First-principles data

Y2WO6 (P212121) / r2SCAN meta-GGA / static dielectric constant κ: 24
rubidium platinum silicide RbPt4Si4 (I4/m, No. 87) / r2SCAN meta-GGA / net magnetic moment μ: 0.0 μB per atom
PdTl2 (I4/mcm) / r2SCAN meta-GGA / density: 12.54 g/cm³ / total DOS at the Fermi energy: 0.39 per eV per atom
defect chalcopyrite HgGa2Te4 (I-4) / r2SCAN meta-GGA / atomic volume: 33 Å³ per atom
potassium copper arsenide KCu4As2 (R-3m, No. 166) / r2SCAN meta-GGA / atomic volume: 18 Å³ per atom
SnS (Ama2) / vdW-DF3-opt2 / atomic volume: 24 Å³ per atom; vs lab value: SnS (Pnma): volume = 24.54 Å³/atom (diffraction)
technetium germanide TcGe (P2_13, No. 198) / r2SCAN meta-GGA / net magnetic moment μ: 0.0 μB per atom
palladium arsenide PdAs (P6_3/mmc, No. 194) / r2SCAN meta-GGA / flat-surface solar absorptance: 28 % / −ε′/ε″ (532 nm): 0.79 / reflectance at 532 nm: 66 % / luminous transmittance in daylight (10 nm film): 29 % / reflectivity difference ΔR between polarisations at λ = 532 nm: 4 points